| Crystal | Space group | Case | expt. | Theory | Remark | Result |
|---|---|---|---|---|---|---|
| AlGaInSb<sub>3</sub> | No. 8 | neutral Sb self-interstitial (Sb<sub>i</sub>), 36-atom supercell, elemental reference states | - | DFT-PBEsol | - | formation energy 2.55 eV |
| AlAs<sub>2</sub>Ga<sub>6</sub>InP<sub>6</sub> | No. 1 | - | - | DFT-PBEsol | - | energy of mixing from Ga3AlP3As and Ga3InP3As in the Cm structure 1.159 meV/atom |
| CCr<sub>2</sub>NNb<sub>2</sub> | No. 99 | Ta atom occupying a Nb lattice site (Ta<sub>Nb</sub>) (next to 4 C and 1 N), substitution level 1/8 | - | DFT-PBEsol | - | substitution energy -0.13 eV |
| heazlewoodite (Ni<sub>3</sub>S<sub>2</sub>) | - | - | volume = 13.60 Å³/atom (diffraction) | PET-OMat-S (machine-learned potential) | - | volume 13.4 Å³/atom |
| C<sub>4</sub>PbSi<sub>3</sub> | No. 156 | Fe atom occupying a Si lattice site (Fe<sub>Si</sub>) (site 3 of 3), substitution level 1/12 | - | DFT-PBEsol | - | net spin moment of the cell 2.001 μB; largest spin moment on one atom 1.400 μB |
| LaSbTe | P4/nmm | - | - | DFT-PBEsol | - | formation energy -1.29 eV/atom |
| GeSiTi | - | slab model of the (001) surface, thickness ≈ 9 Å, indices referred to the ordered cell, Pd substituted for the outermost Ge | - | vdW-DF-cx | - | density of states within about 0.2 eV of the Fermi level 0.642 states/eV per atom |
| NbC | F-43m | (110) surface, 5.1 Å film | - | rev-vdW-DF2 | - | density of states within about 0.2 eV of the Fermi level 0.570 states/eV per atom |
| Ni2In3 | P-3m1 | (0001) surface, 10.5 Å film | - | DFT (LDA) | - | work function 4.38 eV |
| Mg<sub>3</sub>O<sub>4</sub>Zn | No. 65 | - | - | DFT-PBEsol | - | lattice constant a 5.970 Å; lattice constant b 8.450 Å; lattice constant c 2.992 Å |
| AsGa<sub>2</sub>N | No. 156 | (11-20) surface plane, 7.1 Å slab | - | PW91 | doubtful: it includes the strain energy of another functional's geometry | surface energy 0.01 J/m2 |
| ordered BiAl0.5Ga0.5O3 | R3, No. 146 | - | - | PBE+D3(BJ) | - | calculated band gap 2.95 eV |
| ZnSiO3 | C2/m | neutral Zn vacancy, 30-atom cell | - | r2SCAN+rVV10 | - | calculated widest gap near the Fermi level 3.542 eV; calculated gap between filled and empty levels 0.000 eV |
| MnPtNi6 | P4/mmm | - | - | DFT-r2SCAN | - | density of states within about 0.4 eV of the Fermi level 0.927 states/eV per atom; spin polarisation near the Fermi level -61.05 %; largest spin moment on one atom 3.611 μB |
| Al<sub>2</sub>AsGa<sub>3</sub>P<sub>4</sub> | No. 8 | (010) surface plane, 7.8 Å slab | - | DFT-PBE | - | ionization energy 5.34 eV |
| SrPdCdGa2 | P4/nmm | (100) surface, 4.4 Å film | - | DFT-PBE | doubtful | density of states within about 0.2 eV of the Fermi level 0.722 states/eV per atom |
| beta-NaFeO2-type GeN<sub>2</sub>Zn | - | (100) surface plane, 11.0 Å slab | - | DFT-PBE | - | electron affinity 4.46 eV |
| N<sub>2</sub>SiZn | No. 160 | neutral N vacancy (V<sub>N</sub>) (next to 1 Si), 28-atom supercell, elemental reference states | - | DFT (LDA) | doubtful: it includes the strain energy of another functional's geometry | formation energy 2.80 eV |
| CdTe | No. 156 | neutral Cd vacancy (V<sub>Cd</sub>), 36-site supercell | - | PBEsol+D3(BJ) | doubtful | net spin moment of the cell 0.003 μB |
| 2H-CSi | No. 186 | (10-10) surface plane, slab thickness 10.6 Å, H-passivated | - | HSE06@PBE | - | ionization energy 5.57 eV |
| Al<sub>4</sub>Au<sub>4</sub>BaTa | No. 99 | neutral Au on the Al site (Au<sub>Al</sub>) (site 2 of 3), 30-atom supercell, elemental reference states | - | vdW-DF-C09 | doubtful: it includes the strain energy of another functional's geometry | formation energy 0.52 eV |
| SiSe2 | Ibam | neutral Se vacancy, 36-atom cell, Si-rich | - | PET-MAD-S 1.6+D3(BJ) (machine-learned potential) | - | formation energy 1.77 eV |
| CoFe<sub>2</sub>Mn<sub>2</sub>NiPt<sub>2</sub> | No. 12 | - | - | DFT-r2SCAN | - | net magnetic moment 2.15 μB/atom |
| C<sub>2</sub>Si | No. 156 | (11-20) surface plane, 4.4 Å slab | - | DFT-PBEsol | - | surface energy 2.11 J/m2 |